First-principles data

Compound & Space group & Case & Functional & Result & experimental value \\
\hline
HCl & P6$_{3}$/m, hexagonal & - & PBE+D3 & magnetic moment 0.0 μ_B/atom & - \\
Ag$_{3}$TeI & Pc, monoclinic & - & r²SCAN+rVV10 & magnetic moment 0.0 μ_B/atom & - \\
LiScBr$_{4}$ & P2/c, monoclinic & - & rev-vdW-DF2 & ΔE$_{f}$ -1.7 eV/atom & - \\
RhPo$_{3}$ & Pnma, orthorhombic & - & r²SCAN+D4 & current spin polarisation (positive for majority spin) 0.0 %; r.m.s. velocity on the Fermi surface 4.60 10⁵ m/s; minimum plasma frequency over all directions 1.68 eV; maximum plasma frequency 4.10 eV; resistivity–mean free path product 30.0 10⁻¹⁶ Ω m²; resistivity times electron mean free path along the axis where the product is smallest 15.4 10⁻¹⁶ Ω m² & - \\
KAuPo & Pmma, orthorhombic & - & GGA-PBEsol & average volume per atom 36 Å3/atom & - \\
Pb(IO$_{3}$)F & Pca2$_{1}$, orthorhombic & wavelength: 1550 & at 1550 nm, r²SCAN carried to HSE06's gap by Miller's rule & largest effective NLO coefficient among phase-matching directions at 1550 nm 5.94 pm/V; squared phase-matched non-linear coefficient over refractive index cubed at 1550 nm 4.27 pm²/V²; powder SHG coefficient at 1550 nm 6.82 pm/V; d$_{max}$ at 1550 nm for E(2ω) ∥ E(ω) 10.85 pm/V & - \\
BaCdSbF & P4/nmm, tetragonal & - & r²SCAN+rVV10 & magnetic moment 0.0 μ_B/atom & - \\
LiPdSb & Cmcm, orthorhombic & - & r2SCAN meta-GGA & average volume per atom 19 Å3/atom & - \\
LaRuRhSi$_{2}$ & I$\bar{4}$m2, tetragonal & - & GGA-PBEsol & room-temperature resistivity 19 micro-ohm cm & - \\
Lu$_{3}$InGe$_{4}$O$_{14}$ & R$\bar{3}$m, rhombohedral & - & r2SCAN meta-GGA & ε$_{∞}$ (r2SCAN) 4.13 & - \\
Li2AgBi & F-43m & - & HSE06 hybrid DFT & average volume per atom 20 Å3/atom & volume = 19.10 Å³/atom (diffraction) \\
Ba$_{6}$InN$_{2}$ & P$\bar{6}$m2, hexagonal & - & r2SCAN meta-GGA & mass density 4.38 g/cm^3; energy relative to competing phases 16 meV atom⁻¹; cohesive energy 3.21 eV/atom; DOS(E$_{F}$) 0.63 per eV per atom & - \\
Ba$_{2}$Sr$_{2}$Tl & I4/mmm, tetragonal & wavelength: 555, thickness: 10 & PBEsol, for the best-conducting or the mean polarisation & lowest plasmon energy (best-conducting or mean polarization) 7.09 eV & - \\
Li$_{2}$AgPb & F$\bar{4}$3m, cubic & - & isotropic Eliashberg theory in PBEsol & superconducting transition temperature from isotropic Eliashberg theory 0.3 K & - \\
MoAl$_{5}$ & R32, rhombohedral & - & GGA-PBEsol & e-ph-limited resistivity at room temperature, minimised over current direction 18.21 micro-ohm cm; maximum-to-minimum directional resistivity ratio 1.12; line resistivity at 8 nm linewidth and 300 K (square cross-section) 39.0 micro-ohm cm; phonon-limited resistivity–density product at room temperature 82.6 μΩ cm g/cm³ & - \\
AgNO$_{3}$ & P2$_{1}$/m, monoclinic & - & r²SCAN+rVV10 & ΔE$_{f}$ -0.3 eV/atom & AgNO3 (Pbca): formation enthalpy = -124.4 kJ/mol (298 K) \\